Computed values

monoclinic AlNbO₄, under uniaxial strain of +1.6% in the [010] direction, other dimensions fixed | DFT-r2SCAN (remark: doubtful) | electron effective mass 1.36 m_e
ZnGa₂GeO₆ in R3 | sX-LDA | theoretical smallest direct gap 5.061 eV
SnGe in Pmma | GFN1-xTB (tight binding) | shear modulus (Hill average) 21.23 GPa | Young's modulus (Hill average) 57.56 GPa | Poisson's ratio (Hill average) 0.356 | Vickers hardness (empirical estimate) 3.206 GPa | longitudinal speed of sound in a polycrystal 4.110 km/s | transverse speed of sound in a polycrystal 1.945 km/s
tungstenite (WS₂) in P6₃/mmc, strained +3.6% in shear between [11-20] and [1-100] | r²SCAN+rVV10 (remark: doubtful) | electron effective mass 0.54 m_e
CuMnO2 in P-1, -0.5% uniaxial strain along [100] | DFT-r2SCAN | largest spin moment on one atom 3.695 μB | energy relative to the unstrained cell 0.249 meV/atom | uniaxial stress, positive in tension -1.091 GPa [experiment: unstrained CuMnO2 (triclinic low-temperature crednerite (C-1 setting), P-1): ordered moment 3.03 μB (for Mn, 4 K, neutron powder diffraction)]
MnFePtNi in Pmmm | DFT-PBEsol | formation energy -0.16 eV/atom
Bi₂Se₂Te in R3m | HSE06+D3 | theoretical smallest direct gap 0.825 eV [experiment: Bi2Se2Te (alloy, R-3m): band gap 0.25 eV (ARPES at 10-80 K)]
VCuIn₂ in P4/mmm | DFT (LDA) (remark: doubtful: it includes the strain energy of another functional's geometry) | formation energy 0.11 eV/atom
MnAl₁₂ in Im-3, ε_biax = +1.5% in the (001) plane, all other strains zero | rMS-RPBEl | density of states within about 0.4 eV of the Fermi level 0.295 states/eV per atom | energy relative to the unstrained cell 4.930 meV/atom | mean in-plane stress, positive in tension 3.281 GPa
face-centered cubic Ar, biaxially strained by +1.6% in the (111) plane | SCAN+rVV10 (remark: doubtful) | hole mass (harmonic mean over directions) 2.326 m_e
CS₂ in Cmce | HSE06+D3 | theoretical band gap 4.25 eV
SnSeO₅ in C2/c, at a pressure of 6 GPa | LAK | onset of strong absorption (10 per μm) 4.566 eV | reflectance at 589 nm 9.451 % | refractive index at 589 nm 1.888 | extinction coefficient at 589 nm 0.000 | refractive index at 193 nm 2.043 | extinction coefficient at 193 nm 0.428
AcRuCoO₆ in P312, ε_biax = -3% in the (10-10) plane, all other strains zero | PET-OMat-S (machine-learned potential) | energy relative to the unstrained cell 21.84 meV/atom | mean in-plane stress, positive in tension -9.099 GPa
Ba₃GeBr₂ in Immm | DFT-r2SCAN | formation energy -1.68 eV/atom
Sc₃Cu₂Hg in P4/mmm | r²SCAN+SOC | formation energy -0.39 eV/atom
Bi₂Se₃ in P31c | r²SCAN+rVV10 (remark: doubtful) | hole mass (harmonic mean over directions) 0.542 m_e [experiment: Bi2Se3 (R-3m): hole mass 0.125 m_e]